Calculated properties

Q: What does HSE06 give for infinite-layer SrCuO2?
A: The calculated energy gap is 2.16 eV.
When SrCuO2 (Cmcm) is measured, the optical gap is 1.42 eV (roughly, for light polarised along the Cu–O chains, at 300 K, by optical absorption and photoreflectance, on a single crystal).

Q: What does r2SCAN+rVV10 give for Fm-3m NaBr(100) on F-43m ZnTe(100), fit 2?
A: The work of separation W_sep is 0.385 J m⁻², the shortest interfacial contact distance is 2.80 Å and the interfacial dipole shift is -1.04 eV.

Q: What does r2SCAN+rVV10 give for a NaH(100)/LiCoO2(0001) junction?
A: The work of separation W_sep is 0.655 J m⁻², the shortest interfacial contact distance is 1.82 Å and the interfacial dipole shift is 1.91 eV.

Q: What does r2SCAN+rVV10 with HSE06 band edges give for Pa-3 FeS2(100) on Cmc21 HfGeTe4(010)?
A: The band offset VBM(FeS2) − VBM(HfGeTe4) is -1.35 eV and the band offset CBM(FeS2) − CBM(HfGeTe4) is 0.234 eV.

Task: estimate the r2SCAN+rVV10 result for an IrO2(100)/HfSiO4(101) junction (remark: this method failed a lab check: work of separation).
Answer: work of separation W_sep 1.87 J m⁻²

Q: What does r2SCAN+rVV10 give for Fm-3m CsF(100) on I4/mmm BaO2(001)?
A: The work of separation W_sep is 0.321 J m⁻², the shortest interfacial contact distance is 2.65 Å and the interfacial dipole shift is -0.649 eV.

Task: estimate the HSE06 + SOC result for MgTe/CdxMg1−xTe (x = 0.25) on CdTe(001).
Answer: band offset CBM(Cd0.25Mg0.75Te) − CBM(MgTe) -0.328 eV, band offset VBM(MgTe) − VBM(Cd0.25Mg0.75Te) -0.178 eV, calculated energy gap of MgTe 2.93 eV and calculated energy gap of Cd0.25Mg0.75Te 2.43 eV

Task: estimate the r2SCAN+rVV10 result for a CuCl(100)/AlGaN2(100) [wurtzite (11-20)] junction.
Answer: work of separation W_sep 1.32 J m⁻², shortest interfacial contact distance 1.88 Å and interfacial dipole shift -0.231 eV

Task: estimate the r2SCAN+rVV10 result for a SnO2(100)/Y6WO12(01-12) junction.
Answer: work of separation W_sep 1.26 J m⁻², shortest interfacial contact distance 2.00 Å and interfacial dipole shift 0.771 eV

Task: estimate the r2SCAN+rVV10 result for P63mc ZnO(0001)B on F-43m GaN(111)A.
Answer: work of separation W_sep 4.69 J m⁻², shortest interfacial contact distance 1.89 Å and interfacial dipole shift 0.124 eV

Task: estimate the r2SCAN+rVV10 result for a ZnAl2O4(110)/AlGaAs2(112) [zincblende (110)] junction.
Answer: work of separation W_sep 1.47 J m⁻², shortest interfacial contact distance 1.79 Å and interfacial dipole shift -0.397 eV

Task: estimate the r2SCAN+rVV10 with HSE06 band edges result for a ZrAl3(001)/CaS(100) stack (remark: this method failed a lab check: a barrier's change between two metals on one substrate).
Answer: barrier height ΦBn 0.954 eV and barrier height ΦBp 2.44 eV

Q: What does r2SCAN+rVV10 with HSE06 band edges give for I41/amd GdVO4(100) on F-43m CdTe(110) (remark: 4f levels left out)?
A: The band offset VBM(GdVO4) − VBM(CdTe) is -3.18 eV and the band offset CBM(GdVO4) − CBM(CdTe) is -0.0136 eV.

Q: What does r2SCAN+rVV10 give for a LaSb(100)/KH(100) junction (remark: this method failed a lab check: work of separation)?
A: The work of separation W_sep is 0.424 J m⁻².

Q: What does r2SCAN+rVV10 give for a MgAl2O4(110)/Si(110) junction?
A: The work of separation W_sep is 1.62 J m⁻², the shortest interfacial contact distance is 1.73 Å and the interfacial dipole shift is -1.63 eV.

Task: estimate the r2SCAN+rVV10 result for a hexagonal Co(0001)/Al(111) junction.
Answer: work of separation W_sep 3.56 J m⁻², shortest interfacial contact distance 2.28 Å and contact potential difference V_CPD 1.05 eV

Task: estimate the r2SCAN+rVV10 with HSE06 band edges result for 1L-HfNCl/1L-BiOBr (remark: this method failed a lab check: barrier for holes).
Answer: band offset VBM(BiOBr) − VBM(HfNCl) -0.471 eV

Task: estimate the r²SCAN result for the I impurity in Cu at T = 650 K.
Answer: segregation free energy at grain boundaries (ΔF_seg) -1.26 eV, ΔE_seg (deepest site) -1.49 eV and excess volume per solute atom 16.4 Å³

Q: What does PBEsol give for In3Hf4O12 in #146?
A: The shear modulus G is 68 GPa and the E is 181 GPa.

Task: estimate the r2SCAN+rVV10 with HSE06 band edges result for R-3m SnSb2Te4(0001) on Pbam Bi2Al4O9(010).
Answer: band offset VBM(SnSb2Te4) − VBM(Bi2Al4O9) 1.76 eV and band offset CBM(SnSb2Te4) − CBM(Bi2Al4O9) -1.88 eV

Task: estimate the r2SCAN+rVV10 result for TiN(001) bonded to Zr-ended orthorhombic perovskite-structured SrZrO3(010) (remark: this method failed a lab check: a work of adhesion's change between two substrates).
Answer: work of separation W_sep 2.43 J m⁻² and min(W_sep, 2γ_metal) 2.43 J m⁻²

Task: estimate the r²SCAN result for Ti6SnN3 in #36.
Answer: net magnetic moment μ 0.00 Bohr magnetons per atom

Q: What does r2SCAN+rVV10 give for a PbTe(100)/Si2CN4(100) junction?
A: The work of separation W_sep is 0.651 J m⁻², the shortest interfacial contact distance is 2.38 Å and the interfacial dipole shift is -0.508 eV.

Q: What does r²SCAN give for an Ir3Hf/amorphous HfO2 stack (remark: a learned potential made the glass)?
A: The separated-electrode WF is 4.11 eV and the unrelaxed interfacial separation energy per unit area is 2.87 J m⁻².

Q: What does r2SCAN+rVV10 give for a Ta2AlC(0001)/BAs(110) junction?
A: The shortest interfacial contact distance is 2.26 Å and the interfacial dipole shift is 0.331 eV.

Q: What does r2SCAN+rVV10 give for Fm-3m NaCl(100) on R-3m LaCuO2(01-12)?
A: The work of separation W_sep is 0.588 J m⁻², the shortest interfacial contact distance is 2.38 Å and the interfacial dipole shift is 0.212 eV.

Task: estimate the r2SCAN+rVV10 result for Rh(001) bonded to orthorhombic perovskite-structured SrSnO3(001) (remark: this method failed a lab check: a work of adhesion's change between two substrates).
Answer: work of separation W_sep 2.28 J m⁻², min(W_sep, 2γ_metal) 2.28 J m⁻² and contact angle θ 105 °

Q: What does r²SCAN give for ZnGa2GeP4 in #82?
A: The shear modulus G is 57 GPa and the E is 139 GPa.

Task: estimate the r2SCAN+rVV10 result for an YGe(010)/MgBr2(0001) junction (remark: this method failed a lab check: work of separation).
Answer: work of separation W_sep 0.287 J m⁻²

Q: What does r2SCAN+rVV10 give for a NiB(010)/Si2N2O(010) junction?
A: The shortest interfacial contact distance is 1.41 Å and the interfacial dipole shift is -0.416 eV.

Q: What does r2SCAN+rVV10 give for a Pt(111)/ZnTe(111)A junction, coincidence cell 4 (remark: this method failed a lab check: work of separation)?
A: The work of separation W_sep is 2.25 J m⁻².

Task: estimate the vdW-DF-cx result for MgHf2N2 in #164.
Answer: net magnetic moment μ 0.00 Bohr magnetons per atom